Computed values

CoW3 (Fm-3m, cubic) by DFT (PBE) → density of electronic states g(E) within roughly 0.2 eV on either side of the Fermi level 0.988 states/eV per atom, Fermi velocity averaged over the Fermi surface 2.661 10⁵ m/s, spin polarisation in the vicinity of the Fermi level -15.82 %, largest local magnetic moment (spin contribution) 1.091 Bohr magnetons
ZrGeTe4 (Cmc2_1, orthorhombic) by DFT-LDA → computed band gap 0.15 eV; vs measured: optical gap 0.5 eV (roughly, an indirect gap, at room temperature, from a Tauc plot, on bulk flakes)